First-principles data

Cs$_2$GaNaOS$_2$ [No. 14] was studied in r2SCAN, where its density equals 3.68 g/cm³, its energy above competing phases equals 50 meV/atom and its cohesive energy equals 3.49 eV/atom.
A (11$\bar{2}$0)-oriented surface of C$_2$MoW [No. 187] was studied in r2SCAN, where its surface energy equals 3.79 J/m².
Within r²SCAN+rVV10, IPbTe$_4$Tl$_3$Zr [No. 14] is found to have a formation energy of -0.67 eV per atom.
Within PBEsol, C$_2$TiV [No. 166] is found to have a bulk modulus of 299 GPa.
Ni$_3$O$_9$Sr$_4$ [No. 150] was studied in r²SCAN+U, where its formation energy equals -2.10 eV per atom.
arsenic selenide [No. 166] was studied in HSE06+D3, where its formation energy equals -0.10 eV per atom. In the lab, As2Se3 (phase not stated) shows a formation enthalpy of -24.5 kcal/mol (298 K).
Within r2SCAN, H$_7$NbTi$_2$ [No. 164] is found to have a formation energy of -0.34 eV per atom.
Within r2SCAN, B2 MgRh is found to have a volume of 14.8 Å³ per atom. In the lab, it shows a volume of 14.88 Å³/atom (diffraction).
Within r²SCAN+rVV10, In2ClF2 [I4/mmm] is found to have a plasma frequency along a of 2.12 eV, a plasma frequency along b of 2.12 eV, a plasma frequency along c of 3.34 eV and a highest plasma frequency of any direction of 3.34 eV.
CsZn2AlTe4 [P2/c] was studied in HSEsol, where its calculated least direct gap equals 2.98 eV and its density equals 4.38 g/cm³.
As$_2$FeNiTi$_2$ [No. 122] was studied in Meep, on r²SCAN with the gap of HSE06, where its wire-grid extinction ratio at 365 nm equals 45.2 dB and its wire-grid transmittance at 365 nm equals 61 %.
Within r2SCAN, a (103)-oriented surface of InSn$_4$Sr [No. 71] is found to have a surface energy of 0.40 J/m².
BeMgN$_4$Si$_2$ [No. 31] was studied in r2SCAN, where its electronic permittivity by r2SCAN equals 4.19.
HgTe$_3$Zn$_2$ [No. 36] was studied in HSE06, with r²SCAN's spin-orbit correction, where its calculated band gap in the photodiode equals 1.11 eV.
Within r2SCAN, a (021)-oriented surface of O$_5$SrTi$_2$ [No. 63] is found to have a surface energy of 0.79 J/m².
Bi$_6$CaS$_4$ [No. 164] was studied in r2SCAN, where its formation energy equals -0.59 eV per atom.
Within r2SCAN, pyrite-type germania is found to have a calculated least direct gap of 1.93 eV. Experimentally, GeO2 (rutile, P42/mnm) has a band gap of 4.68 eV (10 K, optical absorption).
Within r2SCAN, the (001) surface of NaCu5V2S8 [P-42m] is found to have a surface energy of 0.12 J/m².
Within PBEsol, with the gap widened to HSE06's, omeiite (As$_2$Os) [No. 58] (carriers: electrons) is found to have an electronic permittivity with the gap widened to HSE06's of 17.4 and a static permittivity with the gap widened to HSE06's of 30.8.
InOY$_3$ [No. 221] was studied in r2SCAN, where its density equals 6.08 g/cm³, its energy above competing phases equals 15 meV/atom, its cohesive energy equals 5.09 eV/atom and its states at Fermi level equals 0.58 per eV per atom.
Pb4AsP3 [P-1] was studied in HSE06, where its calculated band gap equals 0.83 eV.
trirutile O$_6$Ta$_2$V (temperature: 300) was studied in r²SCAN+U, where its share of the heat-carrying phonons' scattering that is by four-phonon collisions at 300 K by the Boltzmann equation in r2SCAN+U equals 12.0 % and its free path beyond which half of the heat is carried at 300 K by the Boltzmann equation in r2SCAN+U equals 43.2 nm.
Within PBEsol with the coupling to phonons, La3S4 [I-43d] is found to have a Sommerfeld coefficient γ of 38.44 mJ/(mol K²).
C$_2$MnO$_6$Sr [No. 155] was studied in r²SCAN+U, where its largest atomic moment equals 4.29 μB, its magnetisation equals 0.00 T and its lead of parallel spins over the best other order equals -1 meV per magnetic atom.